DFT results

Cs₂NaTiBr₆ (space group Fm-3m, no. 225) was studied in DFT-PBEsol, where its ΔH_f equals -1.69 eV atom⁻¹.

β-WB (space group Cmcm, no. 63) was studied in DFT-HSE06, where its calculated E_gap equals 0.00 eV. Experimentally, WB (Cmcm) has a band gap of 0 eV (a metal, no gap).

AlGa₃Te₃Se (space group Cm, no. 8) was studied in rev-vdW-DF2, where its atomic volume equals 29.3 Å3/atom.

Within PET-OMAD-S+D3(BJ) (machine-learned potential), ScBiTe3 (space group R3m) is found to have a C44 of 38.98 GPa and a Poisson's ratio (Voigt–Reuss–Hill average) of 0.262.

A freestanding sheet of Sn₃GeSSe₇ (space group Cm, no. 8) (2-layer) was studied in r²SCAN+D3(BJ), where its conduction-band effective mass equals 0.32 m0.

Within DFT-r2SCAN, a Co substitutional on Ru (CoRu) (13-fold site) in MoRu₃Si₂ (space group P4/mmm, no. 123) (1-in-12 replacement) is found to have a lattice parameter a of 2.851 Å, a c-axis lattice parameter of 9.539 Å, a mean distance between the dopant and its 13 nearest neighbours of 2.686 Å and a relative change in volume per atom of -0.997 %.

IrRh2Zn (space group I4/mmm) was studied in DFT-PBEsol, where its N(E) within ~0.2 eV of E_F equals 0.739 states/eV per atom and its mean carrier speed at the Fermi energy equals 3.577 10⁵ m/s.

Within HISS, a (101)-oriented surface of CaPd₄In₂ (space group I4/mcm, no. 140) (11.6 Å thick) is found to have a WF of 3.92 eV.

A neutral Ar interstitial defect (Arᵢ) in ThIrSi₃ (space group I4mm, no. 107) (biaxially strained by -2% in the (001) plane (ordered-cell indices), supercell of 25 atoms, chemical potentials of the pure elements) was studied in DFT-PBEsol, where its formation energy equals 9.48 eV.

Within DFT-PBEsol, a Zn substitutional on Ag (ZnAg) in a sheet of Ag₂HfCl₆ (1-in-8 replacement) (remark: doubtful) is found to have a cell spin magnetic moment of 0.500 Bohr magnetons and a largest local magnetic moment (spin contribution) of 0.072 Bohr magnetons.

Within PET-OMat-S (machine-learned potential), neutral Sb on the Sn site (SbSn) in Sc₅Sn₂Sb (space group I4/mcm, no. 140) (vs. pure elements, 32 atoms/cell) is found to have a formation energy of -0.49 eV.

Within vdW-DF3-opt2, a (100)-oriented surface of Pd₂Au₃In₂ (space group C2/m, no. 12) (8.6 Å thick) (remark: doubtful) is found to have a N(E) within ~0.2 eV of E_F of 0.415 states/eV per atom.

Pt2AgS3 (space group P-3m1) was studied in DFT-r2SCAN, where its ΔH_f equals -0.44 eV atom⁻¹.

Within SOGGA, neutral Mg on the Al site (MgAl) in CaMgAl₄ (space group F-43m, no. 216) (supercell size: 48 atoms) is found to have a N(E) within ~0.4 eV of E_F of 0.517 states/eV per atom.

An Ag substitutional on In (AgIn) (8-fold site) in Sr₃Mg₂In₉ (space group C2/m, no. 12) (1-in-18 replacement) was studied in SG4, where its N(E) within ~0.4 eV of E_F equals 0.358 states/eV per atom.

A (110)-oriented surface of ZrPd₄Zn₅ (space group P4/mmm, no. 123) (8.7 Å thick) was studied in DFT-PBEsol, where its surface energy equals 1.47 J/m^2.

SiSn (space group P-3m1) was studied in DFT-HSE06, where its calculated width of the largest electronic gap close to E_F equals 0.896 eV and its calculated energy of the lowest unoccupied state relative to the highest occupied state equals 0.896 eV.

Within HISS+SOC, a (11-20)-oriented surface of Ca₂LaBiO₆ (space group R-3, no. 148) (12.0 Å thick) (remark: doubtful: it includes the strain energy of another functional's geometry) is found to have a surface energy of 0.96 J/m^2.

A freestanding sheet of α-SnO (space group P4/nmm, no. 129) (2-layer) was studied in r²SCAN+D3(BJ), where its mean nearest-neighbour (NN) spacing equals 2.222 Å, its thickness t measured between outermost atomic centres equals 7.190 Å and its average interlayer spacing equals 4.853 Å.

A neutral missing Mg atom (VMg) (site 2 of 3) in Mg₉LaY₂ (space group C2/m, no. 12) (vs. pure elements, 36 atoms/cell) was studied in OFR2 (remark: doubtful: it includes the strain energy of another functional's geometry), where its formation energy equals 1.03 eV.

Within DFT-HSE06, a neutral missing Ga atom (VGa) (site 2 of 2) in LiAgGa₂Se₄ (space group I-4, no. 82) (vs. pure elements, 32 atoms/cell) (remark: doubtful: it includes the strain energy of another functional's geometry) is found to have a formation energy of 5.54 eV.

Within PBEsol+D3, a neutral As vacancy (site 4 of 4) in Ga2AlAs2Sb (space group Pm) (24-atom cell) (remark: doubtful) is found to have a cell spin magnetic moment of 0.027 Bohr magnetons and a largest local magnetic moment (spin contribution) of 0.002 Bohr magnetons.

A Sb substitutional on C (SbC) (5-fold site) in rhombohedral Al₄C₃ (space group R-3m, no. 166) (1-in-27 replacement) was studied in DFT-HSE06, where its ΔE_sub equals 6.43 eV.

A (110)-oriented surface of Ir₂PdGa₃ (space group P4/mmm, no. 123) (8.2 Å thick) was studied in DFT-PBEsol, where its surface energy equals 1.58 J/m^2.